Simulation summary

Task: estimate the DFT-PBE result for AgCuS (silver copper sulfide) (Pnma) (+0.5% uniaxial strain along [010]).
Answer: hole effective mass (harmonic mean over directions) 0.517 mₑ, E(ε) − E(0) 0.104 meV per atom and uniaxial stress (+ tensile, − compressive) 0.416 GPa

Task: estimate the AM05 result for Nb₅P₆ (niobium phosphide) (P6₃/mcm) (+1.5% biaxial strain in the (0001) plane).
Answer: D(E) averaged from about 0.4 eV below to about 0.4 eV above E_F 0.458 states/eV per atom

Q: What does DFT-r2SCAN give for ordered W₀.₅Mo₀.₅Se₃ (P4mm)?
A: The mean atomic volume is 34.8 Å^3/atom.

Task: estimate the LDA+U result for Cd2HgTe3 (I-4m2) (remark: doubtful: the gap is so narrow that the bands may be crossed or inverted).
Answer: calculated bandgap energy 0.10 eV

Task: estimate the DFT-PBE result for post-perovskite CaIrO₃ (at 16 GPa).
Answer: mean atomic volume 10.7 Å^3/atom
Experimentally, CaIrO3 (Cmcm) at ambient pressure has a volume of 11.31 Å³/atom (205 K, diffraction).

Task: estimate the r2SCAN+rVV10 result for intermetallic Ti₂VPtAl₄ (Pmmm) (at 4 GPa) (remark: doubtful).
Answer: calculated bandgap energy 0.00 eV

Q: What does PET-OMat-S (machine-learned potential) give for intermetallic BaIn₂Al₂ (Imm2)?
A: The formation energy is -0.28 eV/atom.

Task: estimate the GW (G0W0 from PBE) result for AlBN₂ (P4̄m2) (+2% biaxial strain in the (100) plane).
Answer: calculated bandgap energy 4.30 eV

Task: estimate the DFT (LDA) result for GeScGaTe₄ (R3m).
Answer: mean atomic volume 26.8 Å^3/atom

Task: estimate the optB88-vdW result for ordered Ta₀.₅Nb₀.₅N (P6̄m2) (remark: doubtful).
Answer: D(E) averaged from about 0.2 eV below to about 0.2 eV above E_F 0.065 states/eV per atom

Q: What does DFT-PBEsol give for ZrO2 (P42/nmc) (at 1.5 GPa)?
A: The lattice constant a is 3.579 angstrom, the cell length c is 5.156 angstrom, the ρ_calc is 6.194 g/cm^3, the mean distance to the closest neighbouring atom is 2.076 angstrom, the shortest Zr–X distance (X in the first shell) is 2.076 angstrom and the maximum first-shell bond length around zirconium is 2.076 angstrom.
As measured, ZrO2 (tetragonal, P42/nmc) at ambient pressure has a = 5.11 Å (face-centred fluorite-type cell) and a density of 6.1 g/cm³.

Task: estimate the DFT-PBEsol result for Cs₂Ge₂Cl₃I₃ (P4̄m2).
Answer: CBM effective mass 0.12 mₑ

Task: estimate the MACE-MPA-0 (machine-learned potential) result for SnC₂O₆ (C2).
Answer: formation energy -1.20 eV/atom

Task: estimate the DFT-PBE result for intermetallic SrCa₃Hg₂Sn₂ (P4̄m2) (+1.5% uniaxial strain along [001]) (remark: doubtful).
Answer: E(ε) − E(0) 1.303 meV per atom

Task: estimate the SevenNet-l3i5+D3(BJ) (machine-learned potential) result for YSc4GaN6 (P4mm) (-2% uniaxial strain along [001]).
Answer: mean atomic volume 11.5 Å^3/atom

Q: What does DFT-HSE06 give for LiCl (lithium chloride) (Pm3̄m)?
A: The calculated E_g^dir is 6.499 eV.
When LiCl (Fm-3m) is measured, the band gap is 9.4 eV.